Calculations on TiAg<sub>2</sub>BeSe<sub>4</sub> (space group I-42m, #121) with HSE yield a theoretical band gap of 1.59 eV.

Calculations on mercury(II) hexafluorosilicate (space group R-3, #148) (on the lattice of HgGeF6) with DFT-LDA yield a theoretical band gap of 3.00 eV.

Calculations on defect chalcopyrite cadmium aluminum selenide (space group I-4, #82) with GW (G₀W₀@r2SCAN) yield a theoretical band gap of 3.59 eV. In experiments on CdAl2Se4 (I-4), the band gap is 3.07 eV (single crystal, 85 K, transmittance and reflectance).

Calculations on β-cristobalite silica (space group I-42d, #122) (+2.4% shear strain between [110] and [001]) with r²SCAN yield a theoretical band gap of 6.50 eV. When unstrained SiO2 (amorphous, fused silica) is measured, the band gap is 9.0 eV (298 K).

With r²SCAN, we obtain for ZnHgSe<sub>2</sub> (space group P6<sub>3</sub>mc, #186) a theoretical band gap of 0.23 eV.

Calculations on Mg2CdZnO4 (space group Pmmm) with TASK yield a theoretical band gap of 2.39 eV.

Calculations on NiAs-type magnesium selenide (space group P6<sub>3</sub>/mmc, #194) (-1.5% biaxial strain in the (0001) plane) with HSE yield a theoretical band gap of 3.27 eV. Experiment gives unstrained MgSe (zincblende, F-43m) a band gap of 4.0 eV.

With optPBE-vdW, we obtain for Si2ZrTiO8 (space group Imm2) a theoretical band gap of 1.94 eV.

With BLYP, we obtain for CuAgGa2Br8 (space group C2) (at 3 GPa) a theoretical band gap of 1.87 eV.

Calculations on TiZrHf<sub>2</sub>N<sub>4</sub> (space group Cmmm, #65) with r²SCAN yield a theoretical band gap of 0.00 eV.

Calculations on RbAgSe (space group P4/nmm) with DD-PBE0 yield a theoretical band gap of 1.58 eV.

With PBEsol+DMFT, we obtain for GaRhRuTa (space group F-43m, #216) (on the lattice of ZrRuRhGa) a theoretical band gap of 0.00 eV.